CaCoPtSi₂ (No. 119); PBEsol; volume 15.7 Å3/atom
In₂Ga₂BAs₅ (No. 8), uniaxial strain ∥ [100]: -2%; PBEsol; strain energy 3.556 meV per atom; stress along the uniaxial loading direction (positive for tension) -2.487 GPa
FeCoCd (No. 156), in the FeCoIn lattice; r2SCAN; total magnetic moment per atom 1.48 μ_B/atom
MgHg₃Te₄ (No. 115); r2SCAN (remark: doubtful: the gap is so narrow that the bands may be inverted); average electron effective mass 0.03 m_e
LiScPdGe (No. 215), biaxially strained by -0.5% in the (111) plane; r2SCAN (remark: doubtful: the cells may differ in a second way, such as a distortion that only some of them made, so their differences needn't come from the stated change); density of states within about 0.4 eV of the Fermi energy 0.438 states/eV per atom
KBaAs (No. 216); PBEsol; bulk modulus B0 24 GPa
BaCaSbH (No. 186); HLE17; calculated band gap 2.28 eV
Sc₂Nb₂Fe₂SiGe₃ (No. 8), biaxially strained by +1.5% in the (100) plane; r2SCAN+SOC; density of states within about 0.2 eV of the Fermi energy 0.659 states/eV per atom
C₇H₅I₂NO₂ (No. 2); r2SCAN+D3(BJ) (remark: doubtful); average electron effective mass 6.99 m_e
GaAlNBi (No. 31), biaxially strained by +1.2% in the (010) plane; HSE06+D3(BJ); calculated band gap 0.00 eV
TlHgSbBr₆ (No. 149); PBEsol; volume 35.1 Å3/atom
Pb₅SnS₃Te₃ (No. 156), uniaxial strain ∥ [0001]: -1.2%; PBEsol (remark: doubtful: the gap is so narrow that the bands may be inverted); direction-averaged hole mass mh (harmonic mean) 0.094 m_e
NaCuMnSe₂ (No. 8), biaxially strained by -1.6% in the (001) plane; PBEsol (remark: doubtful); direction-averaged hole mass mh (harmonic mean) 0.336 m_e
PtZrVTe₆ (No. 8); r2SCAN+rVV10; heat of formation -0.59 eV atom⁻¹
Cs₂BaSrTe₂F₂ (No. 99), pressure: 1.5 GPa; HSE06; volume 31.5 Å3/atom
Mg₃ZnS₂Se₂ (No. 156); r2SCAN; density 3.180 g/cm^3; mean NN distance 2.457 Å; cell parameter a 4.051 Å; c lattice constant 13.24 Å; mean distance d_avg of the 4 nearest atoms from the Mg site 2.498 Å
Cu₄As₆N₁₂O (No. 217), in the Cu₄P₆N₁₂O lattice; r2SCAN; calculated band gap 0.00 eV
Nb₁₀Mo (No. 12); HSEsol; calculated band gap 0.00 eV
CdIn8 (I4/mmm), at 2 GPa; r2SCAN; volume 24.8 Å3/atom
Ga₂P₂SnO₈ (No. 147); r2SCAN+rVV10; volume 14.5 Å3/atom
ilmenite-type ZnTiO₃ (No. 148); PBEsol; calculated lowest direct band-gap energy E_dir 3.052 eV [measured: band gap = 3.1 eV]
BaPdGa (P21/c); PBEsol; Debye temperature from elastic constants 155.4 K
Cr3PtN (P-4m2); OFR2; total magnetic moment per atom 0.00 μ_B/atom
RbYbSe2 (R-3m), on the lattice of RbEuSe2; PBEsol (remark: 4f levels left out); calculated lowest direct band-gap energy E_dir 2.487 eV
NiGe (No. 12); HSE06; volume 13.2 Å3/atom [measured: NiGe (Pnma): volume = 13.40 Å³/atom (diffraction)]
PtBiSe (Pmn21), +2.25% shear strain between [001] and [100]; r2SCAN; mean NN distance 2.643 Å; minimum first-shell distance around Pt 2.594 Å; distance from platinum to the furthest atom in its first coordination sphere 2.750 Å
TiCo₃Pd₅ (No. 44); SevenNet-l3i5 (machine-learned potential); minimum optical phonon frequency ω_min at the Γ point (imaginary modes negative) 93.11 cm-1
Ag4Ni4Bi (I4/mmm); HSE06 (remark: doubtful); heat of formation 0.12 eV atom⁻¹
Hf₂VS₆ (No. 148), pressure: 2 GPa; r2SCAN+D3(BJ); cell parameter a 6.040 Å; c lattice constant 16.72 Å; density 5.659 g/cm^3; mean NN distance 2.422 Å; minimum first-shell distance around Hf 2.506 Å; distance from hafnium to the furthest atom in its first coordination sphere 2.507 Å
MnGa₂PO₈ (No. 65); PBEsol; density of states within about 0.4 eV of the Fermi energy 0.318 states/eV per atom; spin polarisation near the Fermi level 60.35 %; G_VRH 116.3 GPa; Hill-averaged Young's modulus 294.6 GPa; max. atomic spin moment ms 2.071 μB; VRH Poisson's ratio 0.267
Hf₂RePt (No. 123); HSE06 (remark: doubtful: differences from other cells or methods may come from unequal k-meshes, smearings or other settings); elastic modulus C44 83.67 GPa
B2AsSb (R3m); HSE06; calculated band gap 1.21 eV